| Compound | Symmetry | Case | experimental value | Theory | Remark | Result |
|---|---|---|---|---|---|---|
| ZnO | - | [1-100] axis strained uniaxially by +1% | unstrained ZnO (P63mc): volume = 11.90 Å³/atom (298 K, diffraction) | optB88-vdW | - | mean atomic volume 12.1 Å³/atom |
| ordered AlP0.5Sb0.5 | R3m | [0001] axis strained uniaxially by +2.25% | - | vdW-DF2 | without LO-TO splitting | maximum zone-center phonon frequency (no LO-TO splitting) 388 cm^-1 |
| CsKCa2As2 | P4mm | lattice fixed to that of CsKCa2P2 | - | DD-r²SCANH | - | computed bandgap energy 2.57 eV |
| CsNaTa2O6 | Fm-3m | - | - | PBEsol | - | bulk elastic modulus 200 GPa |
| Rb2TlInBr4 | P2/m | - | - | r²SCAN+SOC | - | formation energy from the elements -1.48 eV atom⁻¹ |
| InBN2 | P-4m2 | at 4.5 GPa | - | HSE06@PBE | - | computed smallest direct gap 2.034 eV |
| Sr2Ag2MgO2Se2 | I4/mmm | - | - | AK13 | - | average ε∞ 5.240; zero-frequency electronic refractive index (directional average) 2.289 |
| CsRbH2S2 | Pm | -0.75% isotropic strain within the (100) plane | - | HSE06 | - | unit-cell parameter a 4.820 Å; unit-cell edge length b 5.264 Å; unit cell dimension c 7.108 Å; crystallographic density Dx 2.667 g/cm³; average distance from each atom to its closest neighbor 1.947 Å; shortest H–X distance (X in the first shell) 1.343 Å |
| Cu6In2N | Fm-3m | - | - | r2SCAN | doubtful | density of states N(E) averaged over approximately EF ± 0.2 eV 0.458 states/eV per atom |
| Al6P2AsSb3 | P3m1 | +1.5% isotropic strain within the (11-20) plane | - | PBEsol | - | mean atomic volume 25.5 Å³/atom |
| Tl2TaSI5 | I4mm | - | - | r2SCAN | doubtful | hole effective mass mh* harmonically averaged over directions 0.831 mₑ |
| SrCu4Ag | F-43m | - | - | PBEsol | - | electron-phonon resistivity at 300 K 19.8 μΩ-cm |